First-principles data

## Ni2RuSi8V (P4/mmm)
DFT (PBE) results
mean atomic volume: 14.3 Å³/atom

## zinc-blende mercury telluride
Stillinger-Weber (force field) results
mean atomic volume: 33.7 Å³/atom
expt.: volume = 33.85 Å³/atom (diffraction)

## Bi6Se5Te (P3m1), biaxially strained by -1% in the (0001) plane
GFN1-xTB (tight binding) results
mean atomic volume: 27.2 Å³/atom

## wurtzite aluminum antimonide
PET-OMAD-S+D3(BJ) (machine-learned potential) results
mean atomic volume: 28.2 Å³/atom
expt.: AlSb (F-43m): volume = 28.86 Å³/atom (diffraction)